DFT results

[GGA-PBE] β-Ge3N4 (P63/m), neutral missing Ge atom, 28 atoms per supercell: net spin moment of the cell = 4 μB, largest spin moment on one atom = 0.698 μB
[GGA-PBEsol] K2NbO6Sb (Pmm2), Ba dopant on a K site, site fraction 1/8: substitution energy = -2.92 eV
[r²SCAN+rVV10] NbTe8W3 (Pm), vanadium dopant on a Nb site, site fraction 1/4: density of states within about 0.4 eV of the Fermi level = 0.276 states/eV per atom
[GGA-PBE] TiCrN2 (P4/mmm): lattice constant a = 2.975 Å, lattice constant c = 4.181 Å
[PET-OMAD-S (machine-learned potential)] NbTa (Cmmm), (010)-oriented surface, 13.9 Å thick layer: surface energy = 2.30 J/m2
[GGA-PBEsol] GeO8SiSn2 (Pmmm): transverse speed of sound in a polycrystal = 4.142 km/s, elastic Debye temperature = 628.0 K
[SevenNet-l3i5 (machine-learned potential)] hexagonal close-packed Li, substitutional Zn, site fraction 1/36: substitution energy = -0.46 eV
[GGA-PBEsol] B1 PbS, (001)-oriented surface, 8.9 Å thick layer: surface energy = 0.31 J/m2
[GGA-PBEsol] CuLi2O2 (Immm), (010)-oriented surface, 7.4 Å thick layer: mean distance to the nearest neighbour = 1.906 Å, distance between the film's outermost nuclei = 5.598 Å, shortest distance between two atoms = 1.872 Å
[GGA-PBE] MgZnO2 (R3m), neutral Li interstitial, under +3% of biaxial strain in the (0001) plane ({111} on the underlying cubic axes), 28-atom cell: largest shift of a host atom = 0.178 Å
[r²SCAN] PdCuSn2 (R3): density = 8.680 g/cm³, mean distance to the nearest neighbour = 2.640 Å, lattice constant a = 7.136 Å, lattice constant c = 15.90 Å, mean distance from Pd to its 8 nearest neighbours = 2.718 Å
[GGA-PBE] CGeSi2 (Pmm2), neutral C-on-Si antisite defect (next to 2 Ge and 2 Si), 32 atoms per supercell: density of states within about 0.4 eV of the Fermi level = 0.108 states/eV per atom
[GGA-PBE] BaF4Sr (Pmn21), neutral missing F atom (next to 1 Ba and 2 Sr), vs. pure elements, 24 atoms/cell: defect formation energy = 6.28 eV
[WC] InAl2P2As (P3m1), S substituting for P (next to 4 Al), 1 in 8 (remark: doubtful): net spin moment of the cell = 0.004 μB, largest spin moment on one atom = 0.000 μB
[PBE0@PBE] Li2N2Sn (P-3m1), (10-11)-oriented surface, 5.1 Å thick layer: electron affinity = 2.27 eV
[SevenNet-0+D3(BJ) (machine-learned potential)] tetragonal perovskite O3SrZr: volume = 14.1 Å³/atom; vs measured: O3SrZr (Pnma): volume = 13.79 Å³/atom (diffraction)